Compound  Symmetry  Case  Functional  Remark  Result  experiment
CNRuTa  R3m, #160  with the lattice vectors of TaTiCN  AM05  -  calculated band-gap energy 0.42 eV  -
CaSc2Si2O8  P-3c1  -1.6% biaxial strain in the (0001) plane  HSE06  -  calculated band-gap energy 6.35 eV  -
CaCu5-type SrCu5  P6/mmm  -  r2SCAN  -  average DOS within approximately ±0.2 eV of the Fermi level 0.457 states/eV per atom  -
LiNbO3-type lithium tantalate  -  -  TASK  doubtful: the k-points may have missed a band edge, or a crossing of bands  harmonic mean of the directional hole effective masses 2.121 m0  -
Hf5N6Zr  P-6m2, #187  -  r2SCAN  -  average DOS within approximately ±0.4 eV of the Fermi level 0.232 states/eV per atom  -
CoNi2Si6  P-3m1, #164  -  PBE  -  average volume per atom 13.2 Å3/atom  -
Au5Sr  P6/mmm, #191  -  r2SCAN  -  average volume per atom 21.3 Å3/atom  volume 21.10 Å³/atom (diffraction)
Mg6S5Se  P3m1, #156  -  PET-MAD-S 1.6 (machine-learned potential)  -  average volume per atom 23.3 Å3/atom  -